Formula & Symmetry & System & Theory & Computed direct gap E$_{g}$,dir [eV] & experimental value \\
\hline
cubic Ba2BiTaO6 & Fm-3m & - & HSE06@PBE & 3.850 & Ba2BiTaO6 (R-3): band gap 3.2 eV (film, 40 nm, optical absorption) \\
MgZnO$_{2}$ (magnesium zinc oxide) & Pmn2$_{1}$, #31 & uniaxial strain ∥ [010]: -3% & GGA-PBE & 1.845 & MgZnO2 (alloy, P63mc): band gap 4.5 eV (film) \\
GeSi$_{2}$ & C2/m, #12 & uniaxial strain ∥ [100]: +2.4% & PBE0 & 2.232 & - \\
ReO3-type tungstic oxide & - & (110)-plane biaxial strain: +2% & PBE0@PBE & 3.649 & unstrained WO3 (P21/c): smallest direct gap 3.5 eV (direct optical gap, photoelectrochemical) \\
HfZrO4 & P-4m2 & - & vdW-DF-C09 & 4.327 & - \\
Y3TaO7 & C2221 & +3% biaxial strain in the (001) plane & GGA-PBEsol & 3.674 & - \\
InAl$_{3}$N$_{4}$ (indium aluminum nitride) & P3m1, #156 & - & TASK & 2.361 & - \\
Mo$_{2}$S$_{3}$Se & P2$_{1}$/m, #11 & uniaxial strain ∥ [010]: +0.5% & PBE0@PBE & 2.478 & - \\
hexagonal boron nitride & - & uniaxial strain ∥ [11$\bar{2}$0]: +2.4% & B3LYP & 5.132 & BN (hexagonal (h-BN), P63/mmc): smallest direct gap 6.45 eV (film, doped, 300 K, photocurrent excitation spectroscopy) \\
HfPtS$_{2}$Se$_{2}$ & P3m1, #156 & +2% axial strain along [1$\bar{1}$00] at fixed cross-section & GLLB-SC & 1.756 & - \\
Sc$_{2}$InGaSe$_{6}$ (scandium indium gallium selenide) & R3, #146 & biaxially strained by +3% in the (0001) plane, cell otherwise fixed & GLLB-SC & 1.463 & - \\
GeSi2O6 & C2 & +0.75% biaxial strain in the (001) plane & GGA-PBE & 4.731 & - \\